We ran DFT (PBE) on AsTe [Fm-3m, No. 225] (+2.4% strain applied along the [111] axis) (remark: without LO-TO splitting) and found that its top zone-centre optical mode is 134 1/cm. We ran PBE+U on the yttrium tungsten vanadium oxide YW2VO8 [P2/c, No. 13] and found that its highest spin magnetic moment among all atomic sites is 1.970 μ_B. When B2 ScRu [Pm-3m] is calculated with DFT (PBE), the bulk modulus B is 142 GPa. When CsCl-type ZrZn is calculated with optB88-vdW, the bulk modulus B is 106 GPa. We ran DFT (PBE) on a two-dimensional structure of zirconium disulfide (remark: without LO-TO splitting) and found that its top zone-centre optical mode is 334 1/cm. When GaAl2AsSb2 [Imm2, No. 44] (at 6 GPa) is calculated with r2SCAN meta-GGA, the average volume per atom is 25 Å³/atom. We ran r2SCAN meta-GGA on Ba2LaSbO6 [R-3, No. 148] and found that its average volume per atom is 16 Å³/atom. We ran SevenNet-0+D3(BJ) (machine-learned potential) on NaMgAs [P4/nmm] (+1.2% biaxial strain in the (001) plane) and found that its average volume per atom is 22 Å³/atom. Experimentally, unstrained NaMgAs (P4/nmm) has a volume of 23.26 Å³/atom (diffraction). When Ni20B6Sn3 [Fm-3m, No. 225] (-1.5% strain applied along the [111] axis) is calculated with PET-OMat-S (machine-learned potential), the E(ε) − E(0) is 1.600 meV/atom and the uniaxial stress (tension positive) is -3.288 GPa. When the bismuth ruthenium iron oxide Bi2RuFeO6 [R3, No. 146] ((0001) biaxial strain, ε = -1%) is calculated with DFT (PBEsol), the strain component in the direction normal to (0001) is 1.997 %. When L12-ordered Fe3Pt ((001) biaxial strain, ε = -1%) is calculated with CHGNet 0.3.0 (machine-learned potential), the average volume per atom is 13 Å³/atom. As measured, unstrained Fe3Pt (Pm-3m) has a volume of 14.49 Å³/atom (diffraction). When the niobium ruthenium iridium oxide Nb2RuIrO8 [Cmmm, No. 65] (+1.5% strain applied along the [010] axis) is calculated with DFT (PBE), the longest O bond length in the first coordination shell is 2.066 Å and the ⟨ε⊥⟩ is -0.228 %. When ordered CuInS1.5Se0.5 [C2, No. 5] is calculated with DFT (PBEsol), the average volume per atom is 22 Å³/atom. When rocksalt scandium nitride is calculated with DFT (PBEsol), the polycrystalline longitudinal elastic wave velocity vl is 9.985 km/s, the polycrystalline transverse sound velocity is 6.176 km/s and the Debye temperature from elastic constants is 906.8 K. Measurements on it find a Debye temperature of 721 K. When a two-dimensional structure of Si3C5 (strained +0.8% along both in-plane axes) is calculated with Tersoff (force field), the E(ε) − E(0) is 2.767 meV/atom and the mean in-plane stress (σxx + σyy)/2 (negative in compression) is 2.800 N/m. We ran revTPSS on D022 TaNi3 (remark: doubtful: it includes the strain energy of another functional's geometry) and found that its ΔEf is -0.3 eV per atom. When K3SbBi2O9 [P4/mmm, No. 123] is calculated with DFT (PBEsol), the ΔEf is -1.3 eV per atom. When Si2As3PO14 [P1] (+1% biaxial strain in the (001) plane) is calculated with DFT (PBEsol), the average volume per atom is 11 Å³/atom. We ran DFT (PBEsol) on chromium(III) fluoride [R-3c, No. 167] and found that its calculated density is 3.877 g/cm3, its mean NN distance is 1.902 Å, its unit-cell parameter a is 4.953 Å, its lattice constant c is 13.18 Å and its mean bond length between the Cr site and its 6 nearest neighbours is 1.902 Å. In the lab, it shows a density of 3.8 g/cm³ (288 to 298 K) and a = 4.98, c = 13.22 Å (trigonal). When the indium aluminum nitride In2AlN3 [R3, No. 146] is calculated with DFT (PBE), the calculated density is 5.873 g/cm3, the mean NN distance is 2.010 Å, the unit-cell parameter a is 5.919 Å, the lattice constant c is 16.70 Å and the mean bond length between the In site and its 4 nearest neighbours is 2.169 Å. When intermetallic V2Co3Cu3 [C2/m, No. 12] (ε = -4.5% along [001], all other strain components zero) is calculated with DFT (PBEsol) (remark: doubtful), the E(ε) − E(0) is 24.46 meV/atom and the uniaxial stress (tension positive) is -14.89 GPa. We ran rVV10 on the titanium rhenium sulfide TiReS4 [P-6m2, No. 187] (at 1 GPa) and found that its unit-cell parameter a is 3.316 Å, its lattice constant c is 11.72 Å, its calculated density is 5.388 g/cm3, its mean NN distance is 2.434 Å and its mean bond length between the Ti site and its 6 nearest neighbours is 2.444 Å. When ScNbGe2 [Pmn21] is calculated with DFT (PBE), the unit-cell parameter a is 3.802 Å, the b-axis length is 7.067 Å, the lattice constant c is 5.292 Å, the calculated density is 6.613 g/cm3, the mean NN distance is 2.641 Å and the d_min(Sc–first shell) is 2.691 Å. We ran DFT (PBEsol) on the titanium hafnium vanadium silicide Ti2HfVSi8 [C222, No. 21] and found that its ΔEf is -0.6 eV per atom. We ran DFT (PBE) on the molybdenum niobium aluminum carbide Mo3Nb3Al2C4 [P-3m1, No. 164] (-1.5% strain applied along the [11-20] axis) and found that its ⟨ε⊥⟩ is 0.399 %. We ran vdW-DF-C09 on the barium bismuth tantalum oxide Ba2BiTaO6 [Pmm2, No. 25] and found that its average electron effective mass is 1.13 m_e. We ran r²SCAN+rVV10 on ordered In0.5Sc0.25Al0.25N [Cm, No. 8] (+2% strain applied along the [100] axis) and found that its average volume per atom is 14 Å³/atom. When Ba2ZrPbO6 [P4/mmm] (+2.4% biaxial strain in the (001) plane, other dimensions held) is calculated with SevenNet-l3i5 (machine-learned potential) (remark: without LO-TO splitting), the top zone-centre optical mode is 625 1/cm. When La6Fe6As12P5 [Fmm2] is calculated with DFT (PBE), the average volume per atom is 20 Å³/atom. When a two-dimensional structure of ordered TaVSe1.5S0.5Te2 is calculated with DFT (PBE), the average DOS within approximately ±0.2 eV of the Fermi level is 0.421 states/eV per atom, the degree of spin polarisation around EF is -8.48 % and the highest spin magnetic moment among all atomic sites is 1.236 μ_B. When zincblende indium phosphide is calculated with GW (G0W0@PBE), the calculated band gap is 1.4 eV. Experimentally, InP (F-43m) has a band gap of 1.34 eV (zinc blende, 300 K). We ran r²SCAN+SOC on the lanthanum ruthenium silicide LaRu3Si2 [P6/mmm, No. 191] (-3% strain applied along the [0001] axis) (remark: doubtful: it relaxed to a cell whose proportions differ from the given one's by over 8%) and found that its average volume per atom is 16 Å³/atom. In the lab, unstrained LaRu3Si2 (P63/m) shows a volume of 16.55 Å³/atom (diffraction).